We ran DFT (r2SCAN) on Ga3Mg2Ba (Cmcm) and found that its cell volume per atom is 24.4 Å3/atom.
We ran DFT (r2SCAN) on Fe2HfSc (P4/mmm) and found that its cell volume per atom is 16.3 Å3/atom.
We ran DFT (r2SCAN) on BiSr3LiO6 (C2/c) and found that its cell volume per atom is 14.8 Å3/atom.
We ran DFT (r2SCAN) on Ir2V5Ta (P-4m2) and found that its cell volume per atom is 14.1 Å3/atom.
We ran DFT (r2SCAN) on AuAg3Ca (I4mm) and found that its cell volume per atom is 21.5 Å3/atom.
We ran r2SCAN+rVV10 on AlCa3Na3Sb4 (P63mc) and found that its cell volume per atom is 29.7 Å3/atom. In experiments on AlCa3Na3Sb4 (P63mc), the volume is 30.01 Å³/atom (200 K, diffraction).
We ran DFT (r2SCAN) on NbV2W2 (R-3m) and found that its cell volume per atom is 15.3 Å3/atom.
When AlSr6Sb2 (P-62m) is calculated with r2SCAN+rVV10, the cell volume per atom is 37.4 Å3/atom.
When HgOsBr6 (C2/c) is calculated with r2SCAN+rVV10, the cell volume per atom is 30.4 Å3/atom.
When Ba5Ag2N2 (C2/m) is calculated with r2SCAN+rVV10, the cell volume per atom is 34.8 Å3/atom.
We ran r2SCAN+rVV10 on Zn3AsI3 (Pm) and found that its cell volume per atom is 30.4 Å3/atom.
We ran r2SCAN+U on RhNiY2O6 (P21/c) and found that its cell volume per atom is 11.2 Å3/atom.
We ran r2SCAN+rVV10 on Sn2InGeTe4 (P2/m) and found that its cell volume per atom is 29.7 Å3/atom.
When NpPtCaO6 (P-31c) is calculated with DFT (r2SCAN), the cell volume per atom is 13.8 Å3/atom.
When AlRuY (Pnma) is calculated with DFT (r2SCAN), the cell volume per atom is 18.8 Å3/atom.
We ran DFT (r2SCAN) on TiZr3C2Sb2 (P3m1) and found that its cell volume per atom is 17.2 Å3/atom.
We ran DFT (r2SCAN) on TaNb2Ru5B2 (P4/mbm) and found that its cell volume per atom is 13.3 Å3/atom.
We ran r2SCAN+rVV10 on C11H15N5O2 (P-1) and found that its cell volume per atom is 8.5 Å3/atom.
We ran r2SCAN+rVV10 on Cs3Sb2I6Br3 (P-3m1) and found that its cell volume per atom is 42.1 Å3/atom.
When RhRb2F8 (C2/m) is calculated with DFT (r2SCAN), the cell volume per atom is 20.1 Å3/atom.
We ran r2SCAN+U on CoBiF6 (P-1) and found that its cell volume per atom is 14.7 Å3/atom.
When Mn2PbTl3Cl9 (P-3m1) is calculated with r2SCAN+U+rVV10, the cell volume per atom is 28.1 Å3/atom.
We ran DFT (r2SCAN) on Ti4WIr (P-3m1) and found that its cell volume per atom is 15.7 Å3/atom.
We ran r2SCAN+U on Mn2Fe3Ti(PO4)6 (P1) and found that its cell volume per atom is 12.2 Å3/atom.